Simulation summary

HSE06@PBE predicts that CsZnCl3 [Pm-3m] has a calculated lowest direct bandgap of 2.928 eV. GW (G0W0 from PBE) gives TiSiC<sub>2</sub> [R3m] a calculated lowest direct bandgap of 1.936 eV. As measured, unstrained SrSe (NaCl type, Fm-3m) has a smallest direct gap of 4.47 eV (single crystal, 2 K, direct gap at X point). PBE0@PBE predicts that rock-salt SrSe [Fm-3m] (-2.4% uniaxial strain along [110], other dimensions held) has a calculated lowest direct bandgap of 4.277 eV. Experiment gives CaCd2P2 (P-3m1) a band gap of 1.58 eV (powder, photoluminescence). HSE06@PBE predicts that the calcium cadmium phosphide CaCd<sub>2</sub>P<sub>2</sub> [P-3m1] has a calculated lowest direct bandgap of 1.693 eV. When KI (Fm-3m) is measured, the band gap is 6.0 eV (rocksalt). GW (G0W0 from PBEsol) gives rock-salt potassium iodide a calculated lowest direct bandgap of 6.184 eV. In the lab, unstrained GaP (sphalerite, F-43m) shows a smallest direct gap of 2.9 eV. GW (G0W0 from PBEsol) predicts that 3C-gallium phosphide (+0.75% (001) biaxial strain) has a calculated lowest direct bandgap of 2.604 eV. GGA-PBE predicts that ordered Sc<sub>0.5</sub>Al<sub>0.5</sub>N [R-3m] (-2.4% (0001) biaxial strain, out-of-plane dimension fixed) has a calculated lowest direct bandgap of 2.528 eV. Measurements on TlI (Cmcm) find a band gap of 2.8 eV. PBE0 gives thallium iodide (TlI) [Fm-3m] a calculated lowest direct bandgap of 3.006 eV. HSE06@PBE gives cubic SrF2 [Fm-3m] (-1.5% biaxial strain in the (110) plane) a calculated lowest direct bandgap of 9.236 eV. PBE+SOC predicts that layered LiRhO<sub>2</sub> [R-3m] (-3% (0001) biaxial strain) has a calculated lowest direct bandgap of 1.472 eV. Measurements on unstrained SnO2 (rutile, P42/mnm) find a band gap of 3.5 eV. LDA gives rutile tin dioxide (+2.25% (001) biaxial strain) a calculated lowest direct bandgap of 0.864 eV. When SnS2 (P-3m1) is measured, the smallest direct gap is 2.88 eV (optical measurement). HSE06@PBE predicts that tin disulfide (SnS<sub>2</sub>) [I-42d] has a calculated lowest direct bandgap of 2.777 eV. Experimentally, SrO (Fm-3m) has a smallest direct gap of 5.79 eV (at X, at an unstated temperature, by optical measurements, on a single crystal). GW (G0W0 from PBE) predicts that B1 strontium oxide (-1% (111) biaxial strain) has a calculated lowest direct bandgap of 4.980 eV. HSE06 predicts that vacancy-ordered double perovskite cesium hafnium iodide has a calculated lowest direct bandgap of 3.131 eV. HSE06@PBE gives dolomite CaMgC<sub>2</sub>O<sub>6</sub> [R-3] (P = 9 GPa) a calculated lowest direct bandgap of 7.797 eV. In experiments on Ca2ZnN2 (crystalline Ca2ZnN2, I4/mmm) at ambient pressure, the smallest direct gap is 1.9 eV (powder). GW (G0W0 from PBE) gives the calcium zinc nitride Ca<sub>2</sub>ZnN<sub>2</sub> [I4/mmm] (P = 8 GPa) a calculated lowest direct bandgap of 2.041 eV.